Computed values

Q: What does GGA-PBE give for Cu4OSe in P-43m, #215 (remark: doubtful)?
A: The orientationally averaged electronic relative permittivity ε_r,∞ is 8.968 and the n_avg (long-wavelength limit, mean over directions) is 2.995.

Q: What does GGA-PBEsol give for gallium replacing cadmium (4-fold site) in Cd2AsBr in P3m1, #156 (1 of 18 replaced)?
A: The energy of substitution is 0.03 eV.

Task: estimate the GGA-PBE result for aluminum replacing tin (12-fold site) in Remeika phase Sn13Co4La3 (1 of 26 replaced) (remark: doubtful: it includes the strain energy of another functional's geometry).
Answer: energy of substitution 0.32 eV

Q: What does GGA-PBE give for neutral interstitial lithium in AlGaNAs in P3m1, #156 (32-atom supercell, elemental reference states)?
A: The formation energy E_f is -0.01 eV.

Experimentally, bulk Y2O3 (Ia-3) has a band gap of 5.6 eV (approximate).
Task: estimate the RPBE result for the (11-20) surface of A-type Y2O3 in P-3m1 (5.5 Å film).
Answer: calculated minimum direct band gap 2.614 eV

Q: What does GGA-PBEsol give for a (1 1 0)-oriented VTiGe2Si2 surface in F222, #22 (6.2 Å slab)?
A: The average DOS within approximately ±0.2 eV of the Fermi level is 0.614 states/eV per atom.

Task: estimate the HSE06 hybrid DFT result for Sr2TlAsI2 in P-6m2 (under +0.75% of biaxial strain in the (0001) plane (on the ordered crystal's own axes)).
Answer: calculated max. energy gap near E_F 0.764 eV and calculated highest occupied to lowest unoccupied eigenvalue gap 0.764 eV

Q: What does GGA-PBEsol give for a (11-20)-oriented ferroelectric TaLiO3 surface (10.3 Å slab)?
A: The CBM depth below vacuum is 3.39 eV.

In the lab, NbN (phase not stated) shows a work function of 3.92 eV.
Task: estimate the BLYP result for the (1 1 0) facet of niobium nitride NbN in I41md, #109 (4.1 Å slab).
Answer: workfunction 2.14 eV

Task: estimate the GGA-PBEsol result for an isolated sheet of BiSb3Se2Te2S2.
Answer: alloy formation energy referenced to the corresponding BiSb3Se2Te4 and BiSb3Se2S4 sheets -0.321 meV/atom

Measurements on TiO2 (rutile, P42/mnm) find an electron affinity of 3.9 eV (approximate).
Task: estimate the GGA-PBE result for the (10-11) facet of titanium oxide TiO2 in P3121, #152 (3.9 Å slab).
Answer: CBM depth below vacuum 4.78 eV

Task: estimate the GGA-PBEsol result for Cd4SSeTe2 in Cm.
Answer: minimum interatomic distance 2.521 angstrom

When bulk Fe3Al (Fm-3m) is measured, the band gap is 0 eV (metallic, no gap).
Task: estimate the GGA-PBEsol result for the (110) surface of Fe3Al in Fm-3m (6.0 Å film).
Answer: calculated VBM–CBM gap 0.00 eV

Task: estimate the PBE+D3(BJ) result for SnGeSe4 in P-3m1, #164 (remark: doubtful).
Answer: average DOS within approximately ±0.4 eV of the Fermi level 0.235 states/eV per atom

Q: What does GGA-PBEsol give for aluminum replacing zinc (site 2 of 2) in mercury cadmium zinc sulfide HgCdZn2S4 in P3m1, #156 (1 of 8 replaced)?
A: The a is 3.953 angstrom, the lattice constant c is 13.18 angstrom, the mean dopant-site bond length (CN = 4) is 2.325 angstrom and the relative variation of the volume per atom is 1.372 %.

Measurements on YTaO4 (P2/c) find a volume of 12.21 Å³/atom (diffraction).
Q: What does MACE-MPA-0 (machine-learned potential) give for M'-YTaO4 in P2/c?
A: The atomic volume is 12.7 Å³ per atom.

Q: What does GGA-PBE give for a (0 1 0)-oriented HfTi2CN2 surface in Immm, #71 (8.9 Å slab)?
A: The workfunction is 2.98 eV.

Task: estimate the r2SCAN meta-GGA result for Cu3PTe4 in I-42m, #121.
Answer: a 5.924 angstrom and lattice constant c 11.66 angstrom

Task: estimate the r2SCAN meta-GGA result for the (11-20) facet of magnesium cadmium selenide MgCdSe2 in R3m, #160 (8.5 Å slab).
Answer: CBM depth below vacuum 3.82 eV

Task: estimate the GGA-PBE result for the (0 0 1) facet of tungsten molybdenum silicide WMo2Si6 in C222, #21 (19.9 Å slab).
Answer: surface formation energy 1.93 J/m2

Q: What does r2SCAN meta-GGA give for the (10-10) facet of hafnium tantalum carbide HfTa2C3 in P-3m1, #164 (8.3 Å slab) (remark: doubtful: it includes the strain energy of another functional's geometry)?
A: The surface formation energy is 3.79 J/m2.

Task: estimate the PET-OMat-S (machine-learned potential) result for the (1 0 0) facet of platinum nickel germanide PtNiGe2 in Pmn21, #31 (3.6 Å slab).
Answer: surface formation energy 0.81 J/m2

Task: estimate the r2SCAN meta-GGA result for Zn substituting for Na (next to 6 Li, 1 Se and 3 Te) in Na2Li2TeSe in R3m (12.5% Zn) (remark: doubtful).
Answer: net magnetic moment of the simulation cell (spin only) 0.089 μ_B and maximum local spin moment 0.022 μ_B

Q: What does PBE+D3(BJ) give for the indium gallium sulfide InGaS2 in R3m, #160 (remark: without LO-TO splitting)?
A: The maximum zone-center phonon frequency (no LO-TO splitting) is 323 cm-1.

Task: estimate the r2SCAN meta-GGA result for the (10-10) facet of niobium carbide NbC in P63/mmc, #194 (16.2 Å slab).
Answer: average DOS within approximately ±0.2 eV of the Fermi level 0.433 states/eV per atom

In experiments on bulk CsBr (Pm-3m), the band gap is 7.3 eV.
Q: What does HSE06@PBE give for a (1 1 0)-oriented B2 CsBr surface (9.0 Å slab)?
A: The calculated minimum direct band gap is 4.956 eV.

Task: estimate the MACE-MPA-0 (machine-learned potential) result for MnCuCdAl in P4mm.
Answer: C44 68.28 GPa, isotropic Poisson ratio (VRH) 0.308, speed of sound (longitudinal, polycrystalline) 4.679 km/s, polycrystalline shear wave velocity 2.462 km/s and Debye temperature Θ_D from the average sound velocity 332.6 K

Task: estimate the SevenNet-l3i5 (machine-learned potential) result for Al5InAs4Sb2 in C222.
Answer: atomic volume 26.9 Å³ per atom

Task: estimate the SevenNet-0 (machine-learned potential) result for the magnesium cadmium oxide Mg4CdO5 in Immm, #71.
Answer: bulk modulus 148 GPa

Task: estimate the PW91 result for the magnesium cadmium zinc oxide MgCd3Zn4O8 in Cm, #8 (remark: doubtful: it includes the strain energy of another functional's geometry).
Answer: formation energy from the elements -1.46 eV per atom

Q: What does GGA-PBEsol give for the (10-10) facet of hafnium nitride HfN in P63/mmc, #194 (10.8 Å slab)?
A: The surface formation energy is 2.47 J/m2.

Q: What does GGA-PBE give for C substituting for N (site 2 of 6) in GaAl5N6 in Cm (1 in 18)?
A: The energy of substitution is 4.63 eV.